{"compound": "AgReO4", "space_group": "I41/a", "system": "(001) surface, 11.3 Å film", "method": "SevenNet-l3i5 (machine-learned potential)", "γ_surf [J m⁻²]": 0.14}
{"compound": "trigonal In6Ga4Al2As9N3", "space_group": "P3m1", "method": "PET-MAD-S 1.6 (machine-learned potential)", "V/N [Å^3/atom]": 22.3}
{"compound": "Al2SbAs", "space_group": "P-4m2", "method": "PET-MAD-S 1.6 (machine-learned potential)", "alloy formation enthalpy from the F-43m parent compounds AlAs and AlSb [meV/atom]": 36.44}
{"compound": "trigonal CuAlNCl", "space_group": "P3m1", "method": "DFT (PBE)", "me* [m_0]": 0.39}
{"compound": "rhombohedral CoRu (11-20) surface", "space_group": "R-3m", "system": "9.0 Å thick film", "method": "r2SCAN meta-GGA", "electronic density of states near the Fermi level (within about 0.2 eV) [states/eV per atom]": 1.141, "spin polarization near the Fermi level [%]": -13.60, "largest single-site spin moment (m_max) [μB]": 1.903}
{"compound": "hexagonal SrIn2P2", "space_group": "P6_3/mmc", "system": "neutral lithium in an interstitial position (Li_i), cell size N_atoms = 30", "method": "DFT-LDA", "remark": "doubtful", "net spin magnetization integrated over the cell [μB]": 0.002, "largest single-site spin moment (m_max) [μB]": 0.000}
{"compound": "Sr2LaRuO6", "space_group": "R-3", "system": "neutral Sr vacancy, 30-atom cell, from the pure elements", "method": "r2SCAN meta-GGA", "remark": "not the ground state; doubtful: it includes the strain energy of another functional's geometry", "formation energy [eV]": 7.69}
{"compound": "rhombohedral Bi2O3", "space_group": "R-3c", "method": "HSE06@PBE", "calculated Eg [eV]": 3.17, "expt.": "Bi2O3 (phase not stated): band gap 2.8 eV (n-type)"}
{"compound": "trigonal Pt2Al3 (10-10) surface", "space_group": "P-3m1", "system": "3.7 Å thick film", "method": "DFT (PBE)", "E_vac − EF [eV]": 4.57}
{"compound": "tetragonal Al8SbAs5Bi2", "space_group": "I-42m", "method": "mBJ", "remark": "doubtful", "harmonic mean of the directional hole effective masses [m_0]": 0.234}
{"compound": "WSnSe4", "space_group": "P-6m2", "system": "Nb substituting for W, 1 in 4", "method": "rev-vdW-DF2", "energy of substitution [eV]": -1.49}
{"compound": "rhombohedral Li4SrP2", "space_group": "R-3m", "method": "PBE0@PBE", "calculated Eg [eV]": 2.31}
{"compound": "tetragonal WSi2", "method": "PET-OMAD-S (machine-learned potential)", "V/N [Å^3/atom]": 13.4, "expt.": "volume 13.48 Å³/atom (diffraction)"}
{"compound": "ScTaO4", "space_group": "Pc", "method": "DFT (PBEsol)", "V/N [Å^3/atom]": 10.7}
{"compound": "rhombohedral Li2RhPtGa4 (10-10) surface", "space_group": "R-3m", "system": "5.0 Å thick film", "method": "AM05", "remark": "doubtful: it includes the strain energy of another functional's geometry", "γ_surf [J m⁻²]": 1.20}
{"compound": "rhombohedral Al2CS", "space_group": "R3m", "method": "PET-OMat-S (machine-learned potential)", "bulk modulus B0 [GPa]": 94}
{"compound": "PbSnSSe", "space_group": "R3m", "system": "(11-20) surface, 8.4 Å film", "method": "revPBE", "IP [eV]": 4.34}
{"compound": "orthorhombic CoPt2Ni (110) surface", "space_group": "Pmmm", "system": "6.5 Å thick film", "method": "DFT (PBE)", "γ_surf [J m⁻²]": 1.69}
{"compound": "cubic PbF2", "method": "PET-OMat-S (machine-learned potential)", "V/N [Å^3/atom]": 18.0, "expt.": "volume 17.46 Å³/atom (diffraction)"}
{"compound": "orthorhombic WMoSe4", "space_group": "Pmma", "system": "substitutional iodine impurity at the selenium site (I_Se) (next to 2 Mo and 1 W), 1 of 16 replaced", "method": "GFN1-xTB (tight binding)", "calculated E_gap (HOMO-LUMO) [eV]": 0.000}
{"compound": "TaNbW2O8", "space_group": "Cmm2", "method": "DFT (PBEsol)", "a-axis lattice constant [Å]": 6.972, "length of lattice vector b [Å]": 6.989, "cell length c [Å]": 5.618, "ρ_calc [g/cc]": 9.335, "mean nearest-neighbor separation [Å]": 1.995, "minimum interatomic distance [Å]": 1.938}
{"compound": "Cs4SnGeICl11", "space_group": "Cm", "method": "DFT (PBEsol)", "me* [m_0]": 0.53}
{"compound": "Mg3SbAs", "space_group": "Cmme", "method": "PET-OMat-S (machine-learned potential)", "G_VRH [GPa]": 22.98, "Young's modulus E in the Hill approximation [GPa]": 58.49, "maximum phonon frequency at Γ (simulation cell) [1/cm]": 317.7, "Poisson's ratio (Voigt–Reuss–Hill average)": 0.272, "vL (polycrystal) [km s⁻¹]": 4.673, "transverse elastic wave velocity in the polycrystal [km s⁻¹]": 2.614}
{"compound": "Sr2SnTiO6", "space_group": "Fm-3m", "method": "RPBE", "V/N [Å^3/atom]": 13.4}
{"compound": "wakefieldite (YVO4)", "method": "optB86b-vdW", "remark": "doubtful: it includes the strain energy of another functional's geometry", "formation enthalpy [eV atom⁻¹]": -3.26}
{"compound": "monoclinic Mg2GeO2Se2", "space_group": "Cm", "method": "DFT (PBEsol)", "harmonic mean of the directional hole effective masses [m_0]": 1.173}
{"compound": "tetragonal Li5LaSi4", "space_group": "P4/m", "method": "DFT (PBEsol)", "remark": "doubtful: the cell and its end members may not have kept one structure", "alloy formation enthalpy from the P4/mbm parent compounds La3Si2 and Li3Si2 [meV/atom]": 101.7}
{"compound": "monoclinic Hf6ZrN7", "space_group": "C2/m", "method": "DFT (PBEsol)", "electronic density of states near the Fermi level (within about 0.4 eV) [states/eV per atom]": 0.309}
{"compound": "orthorhombic InGa2PAs2 (100) surface", "space_group": "Imm2", "system": "6.1 Å thick film", "method": "r2SCAN meta-GGA", "mean nearest-neighbor separation [Å]": 2.413, "z_max − z_min of the slab's atomic positions [Å]": 4.513, "minimum interatomic distance [Å]": 2.314}
{"compound": "rhombohedral Y2ScInN4 (11-20) surface", "space_group": "R-3m", "system": "6.7 Å thick film", "method": "DFT (PBE)", "conduction band minimum below the vacuum level [eV]": 2.49}
{"compound": "CsGaS2-mC16 (001) surface", "system": "8.3 Å thick film", "method": "HSE06@PBE", "calculated minimum vertical band gap [eV]": 3.761}
{"compound": "In2Ga2P3As", "space_group": "Cm", "method": "AM05", "remark": "doubtful: it includes the strain energy of another functional's geometry", "formation enthalpy [eV atom⁻¹]": -0.28}